Calculations on LiAg₂SbS₄ in I-4, No. 82 (uniaxially strained by +1% along [110]) with HSE06 yield a mean transverse strain of -0.335 %.
With PBE0-1/3, we obtain for Cs2LiAlCl6 in Fm-3m a calculated band gap of 6.8 eV.
With r2SCAN, we obtain for Cu₃AsS₂Se₂ in C2, No. 5 a calculated band gap of 0.0 eV.
With PBEsol, we obtain for Rh₃NiGa₂ in P-3m1, No. 164 an energy of formation of -0.5 eV/atom.
With PET-MAD-S 1.6 (machine-learned potential), we obtain for gamma-TiAl (uniaxially strained by -1% along [001]) (remark: without LO-TO splitting) a top optical phonon of 338 cm-1.
Calculations on Au₂GaAlO₄ in Pmma, No. 51 with PBEsol yield a volume of 12 Å³/atom.
Calculations on BeMgSnSiP₄ in I-4, No. 82 with r2SCAN (remark: without LO-TO splitting) yield a top optical phonon of 510 cm-1.
Calculations on Li2Be2PAs in P-6m2 with N12 yield a calculated smallest direct gap of 1.512 eV.
Calculations on GaAlNAs in P3m1, No. 156 with r²SCAN-L yield a calculated band gap of 0.0 eV.
Calculations on MgYNi₂Si₂ in P-3m1, No. 164 with r2SCAN yield a density of states within about 0.2 eV of the Fermi level of 0.469 states/eV per atom, a Drude plasma energy (mean over directions) of 5.277 eV, a Drude plasma energy (in the basal plane) of 5.860 eV, a Drude plasma energy (along c) of 3.854 eV, a resistivity times mean free path, ρλ (mean over directions) of 10.82 10⁻¹⁶ Ω m² and a resistivity times mean free path, ρλ (in the basal plane) of 8.969 10⁻¹⁶ Ω m².
With optB88-vdW, we obtain for Pt₈Ni₂ZnHg in I4/mmm, No. 139 (remark: doubtful: it includes the strain energy of another functional's geometry) an energy of formation of -0.1 eV/atom.
With r2SCAN, we obtain for GaB₂P₃ in P3m1, No. 156 (P = 8 GPa) a volume of 14 Å³/atom.
Calculations on H₂HgNCl in Pmma, No. 51 with GW (G₀W₀@HSE06) yield a calculated band gap of 5.1 eV.
Calculations on wurtzite AlAs (uniaxially strained by -1.2% along [0001]) with PET-OMat-S (machine-learned potential) yield a volume of 23 Å³/atom. In the lab, unstrained AlAs (F-43m) shows a volume of 22.67 Å³/atom (diffraction).
With PET-OMat-S (machine-learned potential), we obtain for TaIrSi₂ in Pmc2₁, No. 26 a bulk modulus of 192 GPa.
Calculations on AlSe in Pnnm, No. 58 with HSE06 yield a volume of 27 Å³/atom.